First-principles data

r2SCAN gives MnNiRhGe (manganese nickel rhodium germanide) (F-43m, #216) a maximum local moment m_max of 3.80 μ_B, a magnetic polarization J of 1.09 T, an absolute spin polarisation at the Fermi level of 53 % and a FM stabilisation energy against the most favourable competing order of 38 meV per magnetic atom.
r2SCAN predicts that LiCuO2 (lithium copper oxide) (P63mc, #186) has a maximum local moment m_max of 1.00 μ_B, a magnetic polarization J of 0.00 T and a FM stabilisation energy against the most favourable competing order of -7.6 meV per magnetic atom.
r2SCAN+rVV10 gives Cs3Ni2I7 (cesium nickel iodide) (I4/mmm, #139) a maximum local moment m_max of 1.35 μ_B, a magnetic polarization J of 0.00 T and a FM stabilisation energy against the most favourable competing order of -203 meV per magnetic atom.
r2SCAN gives Cs2NpF6 (cesium neptunium fluoride) (P-3m1, #164) a maximum local moment m_max of 2.57 μ_B and a magnetic polarization J of 0.00 T.
r2SCAN+rVV10 gives CsFeZnP2 (P21/c) a maximum local moment m_max of 3.03 μ_B, a magnetic polarization J of 0.00 T and a FM stabilisation energy against the most favourable competing order of -447 meV per magnetic atom.
r2SCAN+U predicts that Ni3O3(OH) (C2/m, #12) has a maximum local moment m_max of 1.66 μ_B, a magnetic polarization J of 0.16 T and a FM stabilisation energy against the most favourable competing order of -77 meV per magnetic atom.
Measurements on TlMnCl3 (phase not stated) find an ordered moment of 4.7 μB (for Mn, 4.2 K, neutron diffraction). r2SCAN+rVV10 gives cubic perovskite TlMnCl3 a maximum local moment m_max of 4.34 μ_B, a magnetic polarization J of 0.00 T and a FM stabilisation energy against the most favourable competing order of -83 meV per magnetic atom.
When MnGeO3 (orthopyroxene (enstatite type), Pbca) is measured, the ordered moment is 4.27 μB (for Mn, 4.2 K, first Mn sublattice, neutron diffraction). r2SCAN+U predicts that MnGeO3 (Fddd, #70) has a maximum local moment m_max of 4.15 μ_B, a magnetic polarization J of 0.00 T and a FM stabilisation energy against the most favourable competing order of -64.4 meV per magnetic atom.
r2SCAN+U gives Cr5O12 (chromium oxide) (P622, #177) a maximum local moment m_max of 2.38 μ_B, a magnetic polarization J of 0.28 T and a FM stabilisation energy against the most favourable competing order of 2 meV per magnetic atom.
Experiment gives BiCoO3 (P4mm) an ordered moment of 3.24 μB (tetragonal perovskite, for Co, 5 K, neutron powder diffraction). PBE predicts that tetragonal perovskite BiCoO3 has a maximum local moment m_max of 2.40 μ_B, a magnetic polarization J of 0.00 T and a FM stabilisation energy against the most favourable competing order of -267 meV per magnetic atom.
Experimentally, Mn2CrSbO6 (P21/c) has an ordered moment of 4.8 μB (for Mn, 2 K, neutron powder diffraction). PBE predicts that Mn2CrSbO6 (R3) has a maximum local moment m_max of 3.98 μ_B, a magnetic polarization J of 0.00 T and a FM stabilisation energy against the most favourable competing order of -79 meV per magnetic atom.
r2SCAN predicts that KRuF6 (potassium ruthenium fluoride) (R-3m, #166) (remark: the magnetic order is undecided) has a maximum local moment m_max of 1.61 μ_B.
r2SCAN gives NaMo2OF5 (C2, #5) a maximum local moment m_max of 1.38 μ_B, a magnetic polarization J of 0.00 T and a FM stabilisation energy against the most favourable competing order of -150.4 meV per magnetic atom.
PBE predicts that AgFe2O2(AsO4) (Fdd2) has a maximum local moment m_max of 3.27 μ_B, a magnetic polarization J of 0.00 T and a FM stabilisation energy against the most favourable competing order of -417 meV per magnetic atom.
r2SCAN+rVV10 gives SrEu(CO3)2 (R3m, #160) (remark: the magnetic order is undecided) a maximum local moment m_max of 6.77 μ_B, a magnetic polarization J of 0.66 T and a FM stabilisation energy against the most favourable competing order of 1 meV per magnetic atom.
r2SCAN+U predicts that CaNiMnO5 (calcium nickel manganese oxide) (P-1, #2) has a maximum local moment m_max of 2.54 μ_B, a magnetic polarization J of 0.00 T and a FM stabilisation energy against the most favourable competing order of -2 meV per magnetic atom.
r2SCAN predicts that MgMn2Ni3Si3 (magnesium manganese nickel silicide) (Pnma, #62) has a maximum local moment m_max of 3.32 μ_B, a magnetic polarization J of 0.63 T, an absolute spin polarisation at the Fermi level of 8 % and a FM stabilisation energy against the most favourable competing order of 23 meV per magnetic atom.
PBE gives UAuSi (uranium gold silicide) (P63/mmc, #194) a maximum local moment m_max of 2.29 μ_B, a magnetic polarization J of 0.00 T, an absolute spin polarisation at the Fermi level of 0.0 % and a FM stabilisation energy against the most favourable competing order of -10.7 meV per magnetic atom.
In the lab, Cr2S3 (β, R-3) shows an ordered moment of 1.36 μB (for Cr, 4.2 K, Cr II site). r2SCAN gives Cr2S3 (chromium sulfide) (R3, #146) a maximum local moment m_max of 2.67 μ_B, a magnetic polarization J of 0.00 T and a FM stabilisation energy against the most favourable competing order of -82 meV per magnetic atom.
r2SCAN gives NaCrF3 (sodium chromium fluoride) (C2/c, #15) a maximum local moment m_max of 3.06 μ_B, a magnetic polarization J of 0.00 T and a FM stabilisation energy against the most favourable competing order of -6 meV per magnetic atom.
r2SCAN+U predicts that BaSrCo2O5 (barium strontium cobalt oxide) (Pmmm, #47) has a maximum local moment m_max of 2.78 μ_B and a magnetic polarization J of 0.00 T.
r2SCAN+U gives Ba6Mn2PdTe3O18 (P-3m1, #164) a maximum local moment m_max of 4.07 μ_B, a magnetic polarization J of 0.00 T and a FM stabilisation energy against the most favourable competing order of -125 meV per magnetic atom.
r2SCAN predicts that the Gd-In compound Gd3In (Pm-3m, #221) has a maximum local moment m_max of 7.55 μ_B, a magnetic polarization J of 2.33 T, an absolute spin polarisation at the Fermi level of 34 % and a FM stabilisation energy against the most favourable competing order of 30 meV per magnetic atom.
r2SCAN+U gives Na2MnF5 (P4/m) a maximum local moment m_max of 3.29 μ_B, a magnetic polarization J of 0.00 T and a FM stabilisation energy against the most favourable competing order of -56 meV per magnetic atom.
HSE06 predicts that NiCoO3 (R3) has a maximum local moment m_max of 1.64 μ_B and a magnetic polarization J of 0.27 T.
r2SCAN+rVV10 gives Cs2AgFeBr6 (cesium silver iron bromide) (R-3m, #166) a maximum local moment m_max of 3.94 μ_B, a magnetic polarization J of 0.00 T and a FM stabilisation energy against the most favourable competing order of -33 meV per magnetic atom.
r2SCAN gives Sr5Cr4O9 (strontium chromium oxide) (I-4m2, #119) a maximum local moment m_max of 2.75 μ_B, a magnetic polarization J of 0.00 T and a FM stabilisation energy against the most favourable competing order of -285 meV per magnetic atom.
r2SCAN predicts that the La-Ag-Hg compound La2AgHg3 (P6/mmm, #191) has a maximum local moment m_max of 0.08 μ_B, a magnetic polarization J of 0.01 T, an absolute spin polarisation at the Fermi level of 19 % and a FM stabilisation energy against the most favourable competing order of 2.8 meV per magnetic atom.
r2SCAN+U gives Mg2FeOsO6 (magnesium iron osmium oxide) (R3, #146) a maximum local moment m_max of 3.87 μ_B and a magnetic polarization J of 0.23 T.
r2SCAN predicts that LiMn3O6 (lithium manganese oxide) (Cm, #8) has a maximum local moment m_max of 3.14 μ_B, a magnetic polarization J of 0.00 T and a FM stabilisation energy against the most favourable competing order of -32 meV per magnetic atom.
r2SCAN+U+rVV10 gives RuVCl6 (C2) (remark: the magnetic order is undecided) a maximum local moment m_max of 1.74 μ_B, a magnetic polarization J of 0.00 T and a FM stabilisation energy against the most favourable competing order of -0.8 meV per magnetic atom.
PBE gives LaCoGe (P4/nmm) a maximum local moment m_max of 0.53 μ_B, a magnetic polarization J of 0.08 T, an absolute spin polarisation at the Fermi level of 14 % and a FM stabilisation energy against the most favourable competing order of 1 meV per magnetic atom.